Calculated properties

| formula | space group | system | method | remark | result | measured |
|---|---|---|---|---|---|---|
| SnGe$_5$N$_8$ | R$\bar{3}$m | - | HSE06@PBE | - | calculated lowest direct bandgap 2.549 eV | - |
| Pb$_3$Eu | P4/mmm | [110], [001] shear strain component = +1.8% | MACE-MPA-0 (machine-learned potential) | - | elastic strain energy 0.678 meV per atom; shear stress σ$_s$ 0.394 GPa | - |
| Al$_3$As$_2$Sb | P3m1 | - | GW (G0W0@PBE) | - | calculated lowest direct bandgap 1.311 eV | - |
| Zr$_3$Hf$_2$O$_{10}$ | R$\bar{3}$m | (0001)-plane biaxial strain: +1% | RPBE | - | m$_e$* 0.90 m_0 | - |
| AlGaO$_3$ | Cm | under uniaxial strain of +1.6% in the [001] direction | PET-OMat-S+D3(BJ) (machine-learned potential) | - | elastic strain energy 2.115 meV per atom; uniaxial stress (+ tensile, − compressive) 3.965 GPa | - |
| polar orthorhombic zirconium dioxide | - | - | SevenNet-l3i5 (machine-learned potential) | - | cell volume per atom 12 Å^3/atom | volume 11.28 Å³/atom (diffraction) |
| LuScLa$_2$O$_6$ | P3m1 | - | LDA | doubtful: it includes the strain energy of another functional's geometry | E$_{form}$ -3.7 eV per atom | - |
| CuAu-ordered GaAlAs$_2$ | P$\bar{4}$m2 | - | PBEsol+D3 | - | cell volume per atom 23 Å^3/atom | - |